First-principles data

With PBE+U, we obtain for orthorhombic Al2EuSb4 (Pnma) an E_f of -0.3 eV per atom.
With PET-OMat-S (machine-learned potential), we obtain for hexagonal-diamond Ge (P6_3/mmc) (remark: without LO-TO splitting) a maximum zone-center phonon frequency (no LO-TO splitting) of 276 cm^-1. Measurements on it find a highest zone-centre phonon of 299 cm⁻¹ (4-layer polytype, powder, Raman).
With DFT-r2SCAN, we obtain for a 2D slab of WAsBr a unit-cell parameter a of 3.290 angstrom, a ⟨dNN⟩ of 2.583 angstrom, a vertical height h between the lowest and highest atoms of 3.527 angstrom, a shortest W nearest-neighbour distance of 2.565 angstrom and a maximum first-shell W–neighbour separation r_max of 2.619 angstrom.
Calculations on trigonal VTiHfN3 (P3m1) with SevenNet-l3i5 (machine-learned potential) yield a lowest ω_opt(Γ) (< 0 if imaginary) of 126.1 cm^-1.
Calculations on rhombohedral ordered PbS0.5Se0.5 (R-3m) (initial symmetry R-3m) with DFT-r2SCAN yield a volume of 28 Å3/atom.
Calculations on MgCdZnTe3 (P3m1) with DFT-PBE (remark: doubtful) yield an ε(0) of 11.
With DFT (LDA), we obtain for orthorhombic HfSiO4 (Cmmm) (under 3 GPa) a calculated minimum vertical band gap of 1.764 eV.
With DFT-r2SCAN, we obtain for rhombohedral Al2Se3 (R3) (biaxially strained by +0.75% in the (0001) plane) a unit-cell parameter a of 6.754 angstrom, a lattice constant c of 19.21 angstrom, a crystal density of 3.819 g/cm³, a ⟨dNN⟩ of 2.352 angstrom, a shortest Se nearest-neighbour distance of 2.283 angstrom and a maximum first-shell Se–neighbour separation r_max of 2.724 angstrom. In the lab, unstrained Al2Se3 (defect wurtzite, P63mc) shows a density of 3.91 g/cm³.